According to r2SCAN+rVV10, AlBiLa2O6 in C2/m, no. 12 has an average electron effective mass of 1.10 mₑ.
According to DFT (PBEsol), Al2AgCo in P4/mmm, no. 123 (on the lattice of CoCuAl2) has an average nearest-neighbor distance of 2.450 angstrom and an Ag-site bond length averaged over the 14 nearest neighbours of 2.739 angstrom.
According to r2SCAN meta-GGA, CoNbSi in P-62m, no. 189 (+2.25% shear strain between [0001] and [1-100]) has a density of states N(E) averaged over approximately E_F ± 0.2 eV of 0.752 states/eV per atom, an energy relative to the unstrained structure of 3.259 meV per atom and a τ of 3.502 GPa.
At the DFT (PBE) level, W2O3Se3 in Cmm2, no. 35 (at 4 GPa) shows a calculated band gap of 0.0 eV.
At the r2SCAN meta-GGA level, Sb in Im-3m, no. 229 shows a transverse elastic wave velocity in the polycrystal of 1.778 km/s and a Debye temperature (elastic) of 198.3 K. Experimentally, Sb (R-3m) has a transverse speed of sound of 1.73 km/s (293 K). Experimentally, Sb (rhombohedral, R-3m) has a Debye temperature of 200 K (298 K, calorimetric).
At the DFT (PBEsol) level, GaInBi2O6 in P-6m2, no. 187 (at 3 GPa) shows a volume per atom of 14 Å^3/atom.
At the PBE0@PBE level, Cd2SSe in P3m1, no. 156 shows a calculated band gap of 2.2 eV.
At the PET-MAD-S 1.6 (machine-learned potential) level, GeSi3 in Pmc21, no. 26 (remark: without LO-TO splitting) shows a top zone-centre optical mode of 488 cm⁻¹. When Si0.75Ge0.25 (diamond-type random alloy, Fd-3m) is measured, the highest zone-centre phonon is 502 cm⁻¹ (film, 300 K, Raman scattering).
According to rev-vdW-DF2+U, Al4Ce in I4/mmm, no. 139 has a density of states N(E) averaged over approximately E_F ± 0.2 eV of 1.571 states/eV per atom, a spin polarization near the Fermi level of 52.21 % and a maximum atom-resolved spin moment of 0.596 μ_B.
According to DFT (PBEsol), InGaNAs in P3m1 (remark: doubtful: it includes the strain energy of another functional's geometry) has a formation energy of 0.1 eV/atom.
At the DFT (PBE) level, a sheet of MoSe2 shows an ionisation energy of 5.3 eV.
According to PET-OMAD-S (machine-learned potential), Ta3C2 in R3m, no. 160 has a lowest zone-centre optic mode frequency (negative when imaginary) of 76.15 cm⁻¹.
At the PBE+D4 level, wurtzite H4NF shows an average high-frequency dielectric constant of 1.783, a n_∞ (orientational average) of 1.335 and a birefringence (n_e − n_o) of 0.001. As measured, it has a refractive index of 1.315 (solid, at 589 nm).
According to MS2, a nanosheet of NaF2 (remark: doubtful: it includes the strain energy of another functional's geometry) has a formation energy of -1.5 eV/atom.
At the PET-MAD-S 1.6 (machine-learned potential) level, GeSi2O6 in C2, no. 5 (+2% biaxial strain in the (001) plane, other dimensions held) shows an energy relative to the unstrained structure of 2.893 meV per atom and an average in-plane stress (tensile positive) of 1.732 GPa.
At the DFT (PBEsol) level, Cd3S2Se in P3m1, no. 156 shows a calculated minimum direct band gap of 0.693 eV.
According to r2SCAN meta-GGA, SnGeSi2O8 in P3 (at 6 GPa) has a volume strain ε_V of -11.57 %.
At the WC level, gupeiite (Fe3Si) (at 5 GPa) shows a calculated band gap of 0.0 eV. In experiments on Fe3Si (Fm-3m) at ambient pressure, the band gap is 0 eV (metallic, no gap).
According to DFT-LDA, NbTaC2 in P4/mmm, no. 123 (+1.5% biaxial strain in the (110) plane) has a calculated band gap of 0.0 eV.
According to DFT (PBE), wurtzite SiC has a G_H of 184.2 GPa, a VRH Young's modulus of 429.1 GPa, a relative energy vs. the R3m polymorph of 3.39 meV per atom, a ν_H of 0.165 and an empirical Vickers hardness estimate of 27.81 GPa. Experimentally, SiC (6H, P63mc) has a Knoop hardness of 2480 kgf/mm². Experimentally, SiC (phase not stated) has a shear modulus of 181 GPa (ceramic, 99.99% pure) and a Young's modulus of 450 GPa (ceramic, 298 K). Experimentally, SiC (α, wurtzite, P63mc) has a Poisson's ratio of 0.16.
At the PET-OMat-S (machine-learned potential) level, Ga4Cr in C2/m, no. 12 (-1% biaxial strain in the (001) plane) (remark: doubtful: it relaxed to a cell whose proportions differ from the given one's by over 8%) shows a volume per atom of 15 Å^3/atom.
According to DFT (PBE), MgSnCd2O4 in Pmm2, no. 25 has an average electron effective mass of 0.63 mₑ.
According to DFT-LDA, spinel Y2CdS4 in Fd-3m (+0.5% biaxial strain in the (001) plane) has a volume per atom of 24 Å^3/atom.
According to DFT (PBEsol), Pt3Pd2Ni3Si4 in Pm (+1.5% uniaxial strain along [001]) has a density of states N(E) averaged over approximately E_F ± 0.4 eV of 0.215 states/eV per atom.